Q: What does MACE-MPA-0+D3(BJ) (machine-learned potential) give for O7Sc3Ta (C2221, no. 20)?
A: The atomic volume is 11.7 Å3/atom.

Task: estimate the GFN1-xTB (tight binding) result for MoRu11 (Pmm2, no. 25).
Answer: atomic volume 14.5 Å3/atom

Q: What does r2SCAN+rVV10 give for AsB3Ga3N5 (P3m1, no. 156) (-0.75% (0001) biaxial strain)?
A: The atomic volume is 9.9 Å3/atom.

Q: What does DFT-LDA give for GeHg2Se4 (Ama2, no. 40)?
A: The atomic volume is 26.0 Å3/atom.
In experiments on GeHg2Se4 (I-4), the volume is 25.93 Å³/atom (diffraction).

Q: What does GGA-PBE give for CN4Ta2V3 (P3m1, no. 156)?
A: The atomic volume is 9.8 Å3/atom.

Task: estimate the DFT-LDA result for Mg2SSe (P3m1).
Answer: atomic volume 24.1 Å3/atom

Task: estimate the PET-OMat-S (machine-learned potential) result for Hf2MoN6Zr3 (Cm, no. 8) (-0.75% (100) biaxial strain).
Answer: atomic volume 11.5 Å3/atom

Q: What does r²SCAN give for ζ′-Au5Sn (remark: doubtful: the k-mesh, or the interpolation on it, may be too coarse)?
A: The atomic volume is 18.4 Å3/atom.
When Au5Sn (R32) is measured, the volume is 17.88 Å³/atom (diffraction).

Q: What does PET-OMat-S (machine-learned potential) give for diopside (CaMgSi2O6) (C2/c) (+2% biaxial strain in the (001) plane)?
A: The atomic volume is 11.8 Å3/atom.
In the lab, unstrained CaMgSi2O6 (C2/c) shows a volume of 10.98 Å³/atom (diffraction).

Task: estimate the CHGNet 0.3.0 (machine-learned potential) result for As4Ba2Fe2OTi2 (I4/mmm, no. 139).
Answer: atomic volume 20.4 Å3/atom
In the lab, it shows a volume of 20.16 Å³/atom (298 K, diffraction).

Task: estimate the SevenNet-0 (machine-learned potential) result for PtPdSi2 (Pmn21) (+1.2% uniaxial strain along [100]).
Answer: atomic volume 15.3 Å3/atom

Q: What does GGA-PBEsol give for C5PbSi4 (P3m1, no. 156)?
A: The atomic volume is 11.7 Å3/atom.

Q: What does PET-OMAD-S (machine-learned potential) give for GaO3Sc (Cm, no. 8)?
A: The atomic volume is 11.1 Å3/atom.

Q: What does GGA-PBEsol give for SrReSbBi (I4/mmm)?
A: The atomic volume is 25.9 Å3/atom.

Q: What does GGA-PBE give for TiTaNbIr9 (P4mm)?
A: The atomic volume is 14.9 Å3/atom.

Task: estimate the GGA-PBEsol result for Cu2NiPbS4 (I-4).
Answer: atomic volume 19.1 Å3/atom

Task: estimate the PET-OMat-S (machine-learned potential) result for zinc-blende SiGe (F-43m) (at 4 GPa).
Answer: atomic volume 20.9 Å3/atom

Q: What does GFN1-xTB (tight binding) give for C7GeSi6 (R3m, no. 160) (under an applied pressure of 4.5 GPa)?
A: The atomic volume is 11.7 Å3/atom.

Q: What does DFT-LDA give for 4H-stannic sulfide (P63mc, no. 186)?
A: The atomic volume is 21.6 Å3/atom.

Task: estimate the GGA-PBE result for CoCuPt (P3m1, no. 156) (+4.5% (0001) biaxial strain).
Answer: atomic volume 13.9 Å3/atom

Q: What does r²SCAN give for C2MoTi (R-3m, no. 166)?
A: The atomic volume is 10.2 Å3/atom.

Q: What does PET-OMat-S (machine-learned potential) give for Al2As2InP (Cm, no. 8)?
A: The atomic volume is 24.3 Å3/atom.

Task: estimate the GGA-PBE result for K2SeBr6 (Fm-3m) (+1% uniaxial strain along [110]).
Answer: atomic volume 34.1 Å3/atom
In the lab, unstrained K2SeBr6 (Fm-3m) shows a volume of 30.91 Å³/atom (diffraction).

Q: What does GGA-PBEsol give for hexagonal diamond Si (P63/mmc)?
A: The atomic volume is 20.0 Å3/atom.
In the lab, Si (Fd-3m) shows a volume of 20.02 Å³/atom (diffraction).

Q: What does GGA-PBE give for Nd3FeP2 (Pnma)?
A: The atomic volume is 22.3 Å3/atom.

Task: estimate the SevenNet-0 (machine-learned potential) result for GeO7SiY2 (Cm, no. 8) (-1.5% uniaxial strain parallel to [001]).
Answer: atomic volume 13.9 Å3/atom

Q: What does r²SCAN give for carborundum (Amm2, no. 38)?
A: The atomic volume is 11.1 Å3/atom.
As measured, SiC (24-layer polytype, R3m) has a volume of 10.37 Å³/atom (diffraction).

Q: What does GGA-PBEsol give for ordered Sc0.5Al0.5N (R-3m, no. 166)?
A: The atomic volume is 9.7 Å3/atom.

Q: What does PET-OMat-S+D3(BJ) (machine-learned potential) give for oxovanadium(V) phosphate (P4/n, no. 85)?
A: The atomic volume is 11.4 Å3/atom.
Experiment gives VPO5 (Pnma) a volume of 11.87 Å³/atom (diffraction).

Q: What does GGA-PBEsol give for Co2FeMnNi4 (P-4m2, no. 115)?
A: The atomic volume is 10.7 Å3/atom.

Task: estimate the Buckingham (force field) result for anatase titanium(IV) oxide (-1.5% (001) biaxial strain).
Answer: atomic volume 11.2 Å3/atom
When unstrained TiO2 (I41/amd) is measured, the volume is 11.36 Å³/atom (diffraction).

Task: estimate the PBE+U result for Fe6HgO8 (Fm-3m, no. 225).
Answer: atomic volume 14.8 Å3/atom